Computed values

1. vanadium gallium oxide VGaO2 (space group R-3m): SG4 volume per atom 10.7 Å3/atom
2. Cu5CoPd3Pt intermetallic (space group Pmm2): r²SCAN average DOS within approximately ±0.2 eV of the Fermi level 0.548 states/eV per atom, spin polarization around the Fermi energy -19.67 %, largest local magnetic moment (spin contribution) 2.108 Bohr magnetons
3. LaPdCuLi intermetallic (space group R3m): PBEsol lowest zone-centre optic mode frequency (negative when imaginary) 80.56 cm-1
4. WTi3S4Se4 (space group R3m): r²SCAN formation energy per atom -1.14 eV per atom
5. lanthanum yttrium tantalum oxide LaYTa2O8 (space group P2): PBEsol median optical transition energy 8.347 eV
6. K3In2Br5 (space group I4/mmm): evGW@r2SCAN computed bandgap 3.60 eV
7. Pd7Al intermetallic (space group P-1): PBEsol lowest zone-centre optic mode frequency (negative when imaginary) 92.29 cm-1
8. rock-salt cadmium telluride (space group Fm-3m), ε_[001] = +0.8%, uniaxial: HSE06 volume per atom 28.1 Å3/atom [experiment: unstrained CdTe (F-43m): volume = 34.01 Å³/atom (diffraction)]
9. Co2PdPtNi5 intermetallic (space group P-1), P-1 chemical order, 100% hetero-pairs: HSEsol (remark: doubtful: the cells may be in different spin or electronic states, so their differences needn't come from the stated change) average DOS within approximately ±0.4 eV of the Fermi level 0.306 states/eV per atom, spin polarization around the Fermi energy -35.62 %, largest local magnetic moment (spin contribution) 2.232 Bohr magnetons
10. VCo3 (space group I4/mmm): mBEEF (remark: doubtful) average DOS within approximately ±0.2 eV of the Fermi level 0.601 states/eV per atom, avg. Fermi velocity vF 3.646 10⁵ m/s, spin polarization around the Fermi energy -40.78 %, largest local magnetic moment (spin contribution) 1.552 Bohr magnetons
11. Ca2AlNS2 (space group Cmc21): GW (G0W0@r2SCAN) computed bandgap 4.52 eV
12. YZnGa intermetallic (space group Imm2), ε_[001] = -2%, uniaxial: CHGNet 0.3.0 (machine-learned potential) volume per atom 20.2 Å3/atom
13. MnFePtNi5 intermetallic (space group Amm2): HSE06 formation energy per atom -0.36 eV per atom
14. lithium chromium sulfide LiCrS2 (space group P-3m1): PET-OMat-S (machine-learned potential) (remark: not the ground state) volume per atom 15.9 Å3/atom [experiment: volume = 15.57 Å³/atom (diffraction)]
15. MgCd2Zn6 intermetallic (space group C2/m): SevenNet-0 (machine-learned potential) (remark: without LO-TO splitting) highest phonon wavenumber at q = 0 (without LO–TO splitting) 206 cm-1
16. C12H12N2Te2 (space group P-1), -1.2% uniaxial strain along [001]: r2SCAN+D3(BJ) cell parameter a 6.699 Å, length of lattice vector b 7.480 Å, unit-cell edge length c 7.574 Å, ρ 2.321 g/cm^3, mean NN distance 1.218 Å, minimum first-shell distance around H 1.082 Å
17. sodium calcium lutetium hydride NaCaLuH6 (space group P-6): PET-OMat-S+D3(BJ) (machine-learned potential) elastic constant C44 44.08 GPa, Hill-averaged Poisson ratio 0.178, polycrystalline longitudinal elastic wave velocity vl 4.890 km s⁻¹, polycrystalline transverse sound velocity 3.061 km s⁻¹, elastic-constant Debye temperature TD 459.9 K
18. Cr6PdGa intermetallic (space group Pm-3): PBEsol volume per atom 12.0 Å3/atom
19. tantalum niobium selenide TaNbSe (space group P4mm), P4mm chemical order, 27% hetero-pairs: r2SCAN+D3(BJ) volume per atom 18.7 Å3/atom
20. Ni4Cu5Sn3 intermetallic (space group P3m1): PBEsol volume per atom 13.1 Å3/atom
21. Ta (space group Im-3m), +0.5% biaxial strain in the (111) plane: HSE06 average DOS within approximately ±0.2 eV of the Fermi level 1.077 states/eV per atom, avg. Fermi velocity vF 7.027 10⁵ m/s, E_strained − E_unstrained 0.457 meV per atom, average in-plane stress (tensile positive) 1.101 GPa
22. magnesium aluminum niobium oxide Mg2AlNbO6 (space group Fm-3m): SevenNet-l3i5 (machine-learned potential) volume per atom 11.2 Å3/atom
23. Hg3PI3 (space group Pm): mBJ orientationally averaged effective hole mass (harmonic average) 0.591 m₀
24. Ti2Rh4Ni2B (space group I4/mmm), +2% uniaxial strain along [110]: r²SCAN average strain perpendicular to the loading direction -0.664 %
25. ZnScAlSe2Te2 (space group C2): PBEsol volume per atom 28.5 Å3/atom
26. Ca4O2TeSe (space group Amm2): HSE06 computed bandgap 2.38 eV
27. In5GaNAs5 (space group Cm), at p = 4 GPa: r²SCAN average DOS within approximately ±0.4 eV of the Fermi level 0.088 states/eV per atom
28. C2H6N10O2 (space group P-1), -2% biaxial strain in the (001) plane: B1WC computed bandgap 4.66 eV
29. Ta5Au3 intermetallic (space group P4/mmm): HSE06 computed bandgap 0.00 eV
30. Fe5CoNi (space group Cm), -4.5% biaxial strain in the (100) plane: PET-OMat-S (machine-learned potential) volume per atom 11.1 Å3/atom
31. TaFeNi2 (space group P4/mmm): LDA net magnetization 0.17 μB per atom
32. potassium neodymium selenide KNdSe2 (space group R-3m): MS1 (remark: not the ground state) volume per atom 31.4 Å3/atom